Crystal & Space group & Case & Method & Result & expt. \\
\hline
monoclinic TiTaC2 & C2/m & +1.5% [001] uniaxial strain & TPSS & density of states within about 0.2 eV of the Fermi level 0.291 states/eV per atom & - \\
trigonal magnesium arsenide & - & (10-10) plane strained biaxially by -1% & PET-MAD-S 1.6+D3(BJ) (machine-learned potential) & volume 20.4 Å³ per atom & unstrained Mg3As2 (Pn-3m): volume 22.70 Å³/atom (diffraction) \\
orthorhombic RuCoPdSi6 & Imm2 & - & PET-OMat-S (machine-learned potential) & lowest optical phonon at the zone centre (negative if imaginary) 88.94 cm⁻¹ & - \\
ScGe2SbTe5 & P3m1 & - & vdW-DF & hole mass (harmonic mean over directions) 0.254 m_e & - \\
monoclinic antimony trisulfide & C2/m & - & r2SCAN+D3(BJ) & volume 25.4 Å³ per atom & Sb2S3 (Pnma): volume 24.30 Å³/atom (diffraction) \\
tetragonal Zn7S5Se2 & I-4m2 & - & PET-MAD-S 1.6+D3(BJ) (machine-learned potential) & volume 20.1 Å³ per atom & - \\
monoclinic InGa5N4As2 & Cm & +3% axial strain along [010] at fixed cross-section & GGA-PBEsol & mean distance to the nearest neighbour 2.071 Å; shortest distance from Ga to its first shell of neighbours 1.940 Å; longest distance from Ga to its first shell of neighbours 2.115 Å & - \\
B-Nb2O5 & C2/c & -1.5% uniaxial strain along [100] & GGA-PBEsol & longest distance from O to its first shell of neighbours 2.217 Å; mean transverse strain 0.467 % & - \\